Q: What does HSE06 hybrid DFT give for alpha-PbO2-type GeO2 (Pbcn, #60)?
A: The Young's modulus calculated with HSE06 is 378 GPa, the shear modulus (HSE06) is 149 GPa and the K is 267 GPa.
In experiments on it, the bulk modulus is 256 GPa (powder, diamond-anvil X-ray diffraction). In experiments on GeO2 (amorphous, vitreous), the Young's modulus is 45 GPa (77 K) and the shear modulus is 18.1 GPa (298 K).

Task: estimate the HSE06 hybrid DFT result for InAlO3 (R3c, #161).
Answer: Young's modulus calculated with HSE06 274 GPa, shear modulus (HSE06) 108 GPa and K 192 GPa

Task: estimate the HSE06 hybrid DFT result for BeP2N4 (Fd-3m).
Answer: Young's modulus calculated with HSE06 647 GPa, modulus of rigidity 282.5 GPa and K 304 GPa

Q: What does HSE06 hybrid DFT give for WMoO6 (P212121, #19)?
A: The Young's modulus calculated with HSE06 is 99 GPa, the shear modulus (HSE06) is 38 GPa and the K is 85 GPa.

Q: What does HSE06 hybrid DFT give for Mg2Mn3O8 (R-3m, #166)?
A: The Young's modulus calculated with HSE06 is 186 GPa, the shear modulus (HSE06) is 76 GPa, the bulk modulus calculated with the HSE06 hybrid functional is 111 GPa and the specific stiffness (E/ρ) is 46.1 GPa cm³/g.

Q: What does HSE06 hybrid DFT give for Be3(BO3)(CO3)(OH) (P21, #4)?
A: The Young's modulus calculated with HSE06 is 115 GPa, the shear modulus (HSE06) is 46 GPa, the bulk modulus calculated with the HSE06 hybrid functional is 71 GPa and the specific stiffness (E/ρ) is 53.0 GPa cm³/g.

Q: What does HSE06 hybrid DFT give for ZnNi3O4 (Pm-3m, #221)?
A: The Young's modulus calculated with HSE06 is 260 GPa, the shear modulus (HSE06) is 101 GPa and the K is 206 GPa.

Task: estimate the HSE06 hybrid DFT result for ZrTa2O6 (P21/c, #14).
Answer: Young's modulus calculated with HSE06 278 GPa, shear modulus (HSE06) 106 GPa and K 249 GPa

Task: estimate the HSE06 hybrid DFT result for Al3P3N8 (P4332).
Answer: Young's modulus calculated with HSE06 525 GPa, modulus of rigidity 218.4 GPa and K 294 GPa

Task: estimate the HSE06 hybrid DFT result for Al2WO6 (P42/mnm, #136).
Answer: Young's modulus calculated with HSE06 364 GPa, modulus of rigidity 145.9 GPa and bulk modulus calculated with the HSE06 hybrid functional 241 GPa

Task: estimate the HSE06 hybrid DFT result for Cr2SiO6 (P42/mnm).
Answer: Young's modulus calculated with HSE06 345 GPa, modulus of rigidity 132.5 GPa and bulk modulus calculated with the HSE06 hybrid functional 287 GPa

Task: estimate the HSE06 hybrid DFT result for TaON (Pca21, #29).
Answer: Young's modulus calculated with HSE06 356 GPa, shear modulus (HSE06) 137 GPa, bulk modulus calculated with the HSE06 hybrid functional 294 GPa and acoustic impedance Z 73.4 MRayl